* bixbyite-type Tm2S3: r2SCAN+D4 E_f -2.4 eV/atom
* Mg2Si in Fm-3m: PET-OMat (a learned potential that was trained on PBE), at its own relaxed structure and not DFT's E_f -0.1 eV/atom [lab value: formation enthalpy -67 kJ/mol]
* Na2SrGeS4 in R3c: DFT (r2SCAN) E_f -1.4 eV/atom
* monoclinic CrS: LAK E_f -0.9 eV/atom [lab value: formation enthalpy -155.65 kJ/mol (monoclinic, 298 K)]
* K2SiO3 in P21/c, monoclinic: PBE+D3 E_f -2.4 eV/atom [lab value: K2SiO3 (phase not stated): formation enthalpy -365.9 kcal/mol (298 K)]
* KB6 in Pm-3m, cubic: DFT (r2SCAN) E_f -0.1 eV/atom
* Cr2Ca3Si3O12 in Ia-3d, cubic: rev-vdW-DF2 E_f -2.9 eV/atom [lab value: formation enthalpy -6034.6 kJ/mol, or -3.1272 eV/atom (uvarovite, 298 K)]
* Sb2O3 in Fd-3m, cubic: optB86b-vdW E_f -1.4 eV/atom [lab value: formation enthalpy -708.8 kJ/mol (cubic, 298 K)]
* double perovskite Cs2NaFeCl6 in Fm-3m: DFT (r2SCAN) E_f -1.8 eV/atom
* rock salt LiH: DFT (r2SCAN) E_f -0.5 eV/atom [lab value: formation enthalpy -90.54 kJ/mol (298.15 K)]
* NiSO4 in Cmcm, orthorhombic: PBE+D3 (remark: D3 may have made this false) E_f -1.1 eV/atom [lab value: formation enthalpy -891 kJ/mol]
* AlNaGe in P4/nmm, tetragonal: HSEsol E_f -0.2 eV/atom
* half-Heusler CoZrSb: optB86b-vdW E_f -0.8 eV/atom
* SnCdNa2S4 in C2, monoclinic: BLYP E_f -0.9 eV/atom
* AsSeI in P21/c, monoclinic: HSE06, corrected for spin-orbit coupling (remark: it relaxed far from the starting structure) E_f -0.2 eV/atom
* pyrite-type MnSe2: HSEsol E_f -0.7 eV/atom [lab value: formation enthalpy -40 kcal/mol]
* famatinite-type Cu3SbSe4: r2SCAN+D4 E_f -0.2 eV/atom [lab value: formation enthalpy -178 kJ/mol (at 298 K, by electromotive force measurements)]
* alpha-WB: DFT-PBE E_f -0.4 eV/atom [lab value: formation enthalpy -71.1 kJ/mol (tetragonal, 298 K)]
* Bi4CsTe6 in C2/m, monoclinic: r2SCANh E_f -0.4 eV/atom
* spinel Cr2ZnS4 in Fd-3m, cubic: vdW-DF3-opt2 E_f -0.8 eV/atom
* Ni2MnGa in Fm-3m: B3LYP E_f -0.4 eV/atom [lab value: formation enthalpy -119 kJ/mol (give or take 0.04, by high-temperature direct reaction calorimetry)]
* Pt3Ta in P21/m, monoclinic: HSE06+D3 E_f -0.9 eV/atom
* tetragonal ZrO2: HSEsol E_f -3.7 eV/atom [lab value: ZrO2 (phase not stated): formation enthalpy -1098.2 kJ/mol, or -3.794 eV/atom]
* PdK2Se10 in Pbam, orthorhombic: vdW-DF2 E_f -0.4 eV/atom